Q: What does PET-OMat-S (machine-learned potential) give for Al5P4Sb [R3m] (remark: without LO-TO splitting)?
A: The highest zone-center phonon is 442 cm-1.

Task: estimate the HSE result for TaNiCo [P63/mmc] (in the unit cell of TaIrCo) (remark: doubtful; without LO-TO splitting).
Answer: highest zone-center phonon 272 cm-1

Task: estimate the GGA-PBEsol result for Hf2MoPt [Fm-3m] (remark: without LO-TO splitting).
Answer: highest zone-center phonon 197 cm-1

Q: What does GGA-PBEsol give for PbSn [R-3m] (-3% strain applied along the [1-100] axis) (remark: without LO-TO splitting)?
A: The highest zone-center phonon is 161 cm-1.

Task: estimate the PET-MAD-S 1.6 (machine-learned potential) result for CaMg2Hg2 [I4/mmm] (remark: without LO-TO splitting).
Answer: highest zone-center phonon 265 cm-1

Q: What does PET-OMat-S (machine-learned potential) give for V2WC2 [R3m] (remark: without LO-TO splitting)?
A: The highest zone-center phonon is 687 cm-1.

Q: What does r²SCAN give for HfTi2V6Mn3 [Immm] ((001)-plane biaxial strain: -3.6%, cell clamped out of plane) (remark: without LO-TO splitting)?
A: The highest zone-center phonon is 339 cm-1.

Q: What does optB88-vdW give for CsCN [Pmmn] (remark: without LO-TO splitting)?
A: The highest zone-center phonon is 2077 cm-1.

Q: What does GGA-PBEsol give for CaZn2PBr3 [Pm] (remark: without LO-TO splitting)?
A: The highest zone-center phonon is 367 cm-1.

Q: What does rev-vdW-DF2 give for ZrTaRh2 [P4/mmm] (remark: without LO-TO splitting)?
A: The highest zone-center phonon is 187 cm-1.

Q: What does GGA-PBEsol give for CaZnGa2Al [I-4m2] (remark: without LO-TO splitting)?
A: The highest zone-center phonon is 277 cm-1.

Q: What does GGA-PBEsol give for FeCo2AlC [P4/mmm] ((100)-plane biaxial strain: +2%, cell clamped out of plane) (remark: without LO-TO splitting)?
A: The highest zone-center phonon is 700 cm-1.

Task: estimate the r²SCAN result for reidite (ZrSiO4) (ε_biax = +0.8% in the (001) plane) (remark: without LO-TO splitting).
Answer: highest zone-center phonon 875 cm-1
Measurements on unstrained ZrSiO4 (I41/a) find a highest zone-centre phonon of 887 cm⁻¹ (298 K, Raman).

Q: What does GGA-PBEsol give for ScRbO2 [R-3m] (remark: without LO-TO splitting)?
A: The highest zone-center phonon is 543 cm-1.

Q: What does r²SCAN give for IrRhCdGa [F-43m] (remark: without LO-TO splitting)?
A: The highest zone-center phonon is 210 cm-1.

Q: What does GGA-PBEsol give for In3GaAs3Sb [Pmm2] (remark: without LO-TO splitting)?
A: The highest zone-center phonon is 236 cm-1.

Task: estimate the r²SCAN result for Ga3AlN3Sb [Cm] (remark: without LO-TO splitting).
Answer: highest zone-center phonon 604 cm-1

Task: estimate the r²SCAN result for Ta5Pd2 [I4/mmm] ((001)-plane biaxial strain: +2.4%, cell clamped out of plane) (remark: without LO-TO splitting).
Answer: highest zone-center phonon 172 cm-1

Task: estimate the GFN1-xTB (tight binding) result for B1 InN (remark: without LO-TO splitting).
Answer: highest zone-center phonon 257 cm-1
Experiment gives InN (F-43m) a highest zone-centre phonon of 457 cm⁻¹ (film, Raman scattering).

Task: estimate the GAM result for CrB-type ScSi (-3% strain applied along the [010] axis) (remark: without LO-TO splitting).
Answer: highest zone-center phonon 488 cm-1

Q: What does HSE give for MgBi4O8 [P-1] ((001)-plane biaxial strain: +2%, cell clamped out of plane) (remark: without LO-TO splitting)?
A: The highest zone-center phonon is 575 cm-1.

Q: What does MACE-MPA-0 (machine-learned potential) give for Ga5AlSb6 [R3] (remark: without LO-TO splitting)?
A: The highest zone-center phonon is 282 cm-1.

Q: What does r²SCAN give for Ba2ZrS2Te2 [I4/mmm] (remark: without LO-TO splitting)?
A: The highest zone-center phonon is 306 cm-1.

Task: estimate the GGA-PBEsol result for HfTa2V3N6 [P-6m2] (remark: without LO-TO splitting).
Answer: highest zone-center phonon 691 cm-1